compound, symmetry, case, method, remark, result, expt.
antimony trisulfide (Sb₂S₃), #166, -, r2SCAN+D4, -, electron effective mass 0.22 m0, -
TiWGe, P-62m, -, PET-OMat-S (machine-learned potential), -, arithmetic mean of the Voigt and Reuss shear moduli 71.39 GPa; Hill Young's modulus EH 189.8 GPa; elastic stiffness constant C11 295.0 GPa; elastic stiffness constant C12 159.2 GPa; elastic stiffness constant C13 141.0 GPa; elastic stiffness constant C33 220.4 GPa, -
chalcopyrite copper gallium diselenide, -, "V_Ga×, 32-atom simulation cell, with respect to the elemental phases", MACE-MPA-0 (machine-learned potential), -, formation energy E_f 2.20 eV, -
Bi₃SbTe₆, -, nanosheet, PBE, -, ionization energy 5.28 eV, -
MnP-type WP, Pnma, "(001) surface, 9.3 Å film", PET-OMAD-S (machine-learned potential), -, E_surf 2.36 J m⁻², -
(11-20)-oriented Mg₂PCl surface, #187, t_film = 6.7 Å, LDA, doubtful: it includes the strain energy of another functional's geometry, E_surf 0.43 J m⁻², -
indium(I) bromide (InBr), #63, "nanosheet, 2L", LDA (VWN), -, calculated lowest direct bandgap 1.601 eV, "bulk InBr (Cmcm): smallest direct gap = 2.33 eV (2 K, polarised reflection)"
B2 nickel monoaluminide, -, -, PBEsol, -, density of electronic states g(E) within roughly 0.4 eV on either side of the Fermi level 0.441 states/eV per atom, -
gold (Au), -, -, MACE-MPA-0 (machine-learned potential), -, incompressibility 135 GPa, bulk modulus = 165 GPa
yttrium nitride (YN), #194, "O_N, 1/24 substitution", HSE03, doubtful, total magnetic moment per cell 1 Bohr magnetons, -
fluorite-type CoSi2, Fm-3m, -, PBEsol, -, density of electronic states g(E) within roughly 0.4 eV on either side of the Fermi level 0.350 states/eV per atom, -
BiPO4, Cmcm, -, MS2, doubtful: it includes the strain energy of another functional's geometry, E_f -2.05 eV/atom, "BiPO4 (monoclinic, P21/c): formation enthalpy = -1173 kJ/mol"
polar orthorhombic zirconia, -, -, PBEsol, -, mean atomic volume 11.2 Å³/atom, volume = 11.28 Å³/atom (diffraction)
In₅Th₃, #63, "Pb_In (site 2 of 3), 1/20 substitution", r2SCAN, -, density of electronic states g(E) within roughly 0.4 eV on either side of the Fermi level 0.493 states/eV per atom, -
(11-20)-oriented WNbCN surface, #156, t_film = 4.4 Å, r2SCAN+SOC, -, vacuum work function 4.18 eV, -
(0001)-oriented β-germanium nitride surface, -, t_film = 6.2 Å, HSE06@PBE, -, ionization energy 7.05 eV, -
HfTiSe2Te2, P2/m, "sheet, 1 layer", PBE, -, calculated bandgap 0.00 eV, -
yttrium orthoaluminate (YAlO₃), #167, "(11-20) surface plane, t_film = 5.3 Å", HSE06@PBE, -, ionization energy 7.52 eV, -
MgF2, -, "(100) film, about 9 Å thick", PBE, -, calculated bandgap 6.37 eV, -
Ta₂LiNaO₆, #146, "Ta_Li×, supercell size: 40 atoms", PBE, "doubtful: the moment doesn't fit the electron count, so bands are partly filled on this k-mesh", total magnetic moment per cell 0.738 Bohr magnetons; largest local spin magnetic moment μ_spin 0.073 Bohr magnetons, -
ScTaGe4, F222, -, r2SCAN, -, density of electronic states g(E) within roughly 0.2 eV on either side of the Fermi level 0.318 states/eV per atom, -
(0 1 0)-oriented ordered Ge₀.₅Si₀.₅O₂ surface, #14, t_film = 4.3 Å, LDA, doubtful: it includes the strain energy of another functional's geometry, E_surf 1.53 J m⁻², -
MoSiC₂, #156, "Sb_Si (site 2 of 2), 1/8 substitution", PET-OMat-S (machine-learned potential), -, substitution energy E_sub 2.94 eV, -
ordered MoSe₀.₅Te₁.₅, #156, -, rVV10, -, calculated largest eigenvalue gap in the neighborhood of the Fermi level 0.537 eV; calculated electronic gap between occupied and empty levels 0.537 eV, -
SrBa₃O₂I₄, #8, -, PBE, doubtful, directional harmonic mean hole mass ⟨1/mh*⟩⁻¹ 1.377 m0, -
PtNiF4, Cmmm, "Fe substituting for Ni, 1 in 4", LDA, "doubtful: the moment doesn't fit the electron count, so bands are partly filled on this k-mesh", total magnetic moment per cell 3.149 Bohr magnetons; largest local spin magnetic moment μ_spin 3.675 Bohr magnetons, -
(11-20)-oriented ordered In₀.₄Ga₀.₆As surface, #160, t_film = 6.2 Å, r2SCAN+D3(BJ), -, calculated lowest direct bandgap 0.876 eV, "In0.4Ga0.6As (alloy, F-43m): band gap = 0.9 eV (polycrystal, direct, n-type, extrapolated to 0 K, optical absorption)"
(1 1 0)-oriented AlCuCo surface, #107, t_film = 4.0 Å, r2SCAN, -, total magnetic moment per atom 0.50 Bohr magnetons per atom, -
InAlAs2, P-3m1, -, SevenNet-l3i5 (machine-learned potential), -, E_f -0.15 eV/atom, -
lutetium nitride (LuN), #225, "(0 0 1) surface plane, t_film = 7.0 Å", TPSS, -, ionization energy 3.16 eV, -
2H-gallium arsenide, -, "Hᵢ×, supercell size: 36 atoms", PBEsol, -, greatest distance moved by any host atom 0.472 Å, -
BiNbLi₂O₆, #148, -, PBEsol, without LO-TO splitting, highest-frequency Γ mode without LO–TO splitting 747 cm-1, -